| formula | space group | system | experimental value | theory | remark | result |
|---|---|---|---|---|---|---|
| CuPY | - | (11-20)-oriented film, ~8 Å thick, indexed on the ordered crystal's axes, outermost Cu replaced by Ag | - | DFT (r2SCAN) | - | E_vac − EF 4.3 eV |
| NiAg2Zn5 | I4/mmm | neutral Zn vacancy (13-fold site), 32-atom cell, from the pure elements | - | MACE-MPA-0 (machine-learned potential) | doubtful: it relaxed to a cell whose proportions differ from the given one's by over 8% | formation energy 0.3 eV |
| tetragonal PdZn₃(100) | #139 | 7.5 Å thick | - | DFT (r2SCAN) | - | calculated VBM–CBM gap 0.0 eV |
| tetragonal Cu₂Pt₃W | #123 | - | - | PET-OMAD-S (machine-learned potential) | - | softest optical mode frequency at q = 0 (negative if unstable) 61.43 cm-1 |
| orthorhombic BaRuY₃ | #51 | - | - | DFT-PBEsol | - | DOS near EF (about ±0.2 eV) 0.871 states/eV per atom; Hill shear modulus 22.03 GPa; aggregate Young's modulus Y (VRH) 52.96 GPa; νH 0.202; polycrystalline P-wave velocity 3.330 km s⁻¹; transverse sound velocity vt of the polycrystalline aggregate 2.034 km s⁻¹ |
| Sc3BC3 | - | (110) film, about 12 Å thick (on the ordered crystal's own axes), with Zr for the outermost Sc | - | DFT-PBEsol | - | DOS near EF (about ±0.2 eV) 0.287 states/eV per atom |
| orthorhombic PtSbSe(100) | #31 | 10.2 Å thick | - | hybrid DFT (HSE06) | - | E_vac − EF 4.8 eV |
| orthorhombic La₂Ni₂Zn(100) | #71 | 8.6 Å thick | - | HSE12s+SOC | - | E_vac − EF 2.9 eV |
| Ga2SeS | R3m | sheet, 1 layer | - | rev-vdW-DF2 | doubtful | E_vac − E_VBM 6.1 eV |
| rhombohedral AgCu₆(11-20) | #148 | 3.4 Å thick | - | DFT (r2SCAN) | - | avg. NN distance rNN 2.426 angstrom; geometric slab thickness excluding atomic radii 2.552 angstrom; shortest interatomic distance 2.401 angstrom |
| monoclinic Pb₄Se₄SnTe | #8 | - | - | DFT (LDA) | doubtful: it includes the strain energy of another functional's geometry | ΔHf -0.5 eV/atom |
| monoclinic NNbO₃Zr(100) | #4 | 14.9 Å thick | - | HISS | - | calculated lowest direct band-gap energy E_dir 4.499 eV |
| tetragonal Ag₁₂InSn₃ | #123 | neutral native tin interstitial, 32-atom host supercell, chemical potentials taken from the elemental phases | - | MS-PBEl | doubtful: it includes the strain energy of another functional's geometry | formation energy 2.6 eV |
| tetragonal Mg₂P₄PbSi | #82 | - | - | PBEsol+D3(BJ) | - | average volume per atom 23 Å3/atom |
| TiCo2Al5 | I4/mmm | Ni substituting for Co, 1 in 8 | - | DFT-PBEsol | - | DOS near EF (about ±0.4 eV) 0.485 states/eV per atom |
| orthorhombic zirconium tungstate | #31 | neutral tungsten-on-zirconium antisite, 44-atom simulation cell | undoped ZrW2O8 (P213): band gap = 4.0 eV | DFT-PBEsol | - | calculated maximum bandgap in the neighbourhood of the Fermi energy 2.657 eV; calculated occupied-unoccupied gap 0.000 eV |
| tetragonal As₂GaNi₇(100) | #139 | 5.4 Å thick | - | DFT (r2SCAN) | doubtful: the cells may differ in a second way, such as a distortion that only some of them made, so their differences needn't come from the stated change | specific surface energy 1.7 J/m² |
| trigonal F₆NiSn₂(10-10) | #147 | 20.3 Å thick | - | DFT (r2SCAN) | - | specific surface energy 0.1 J/m² |
| rhombohedral CdMgTe₄Zn₂ | #160 | - | - | DFT (LDA) | - | me* 0.08 m_e |
| orthorhombic InPd₂(001) | #62 | 4.1 Å thick | - | HSE12s | - | DOS near EF (about ±0.2 eV) 0.360 states/eV per atom |
| trigonal Al₂GaN₃ | #157 | neutral nitrogen vacancy (next to 4 Al), 36-atom host supercell, chemical potentials taken from the elemental phases | - | DFT (r2SCAN) | - | formation energy 6.9 eV |
| triclinic IrLa₆P₂Se₃ | #2 | selenium-site tellurium (site 2 of 2), 1/9 substitution | - | DFT (r2SCAN) | - | lattice parameter a 4.281 angstrom; length of lattice vector b 8.775 angstrom; unit-cell edge length c 9.639 angstrom; average nearest-neighbor distance at the 6-coordinate dopant site 3.223 angstrom; change in cell volume per atom 1.124 % |
| tetragonal Sc₃Se(100) | #82 | 11.0 Å thick | - | DFT-PBEsol | - | avg. NN distance rNN 2.751 angstrom; geometric slab thickness excluding atomic radii 10.10 angstrom; shortest interatomic distance 2.677 angstrom |
| tetragonal neptunium diarsenide(100) | #129 | 9.8 Å thick | - | DFT-PBEsol | - | net magnetization 1.0 Bohr magnetons per atom |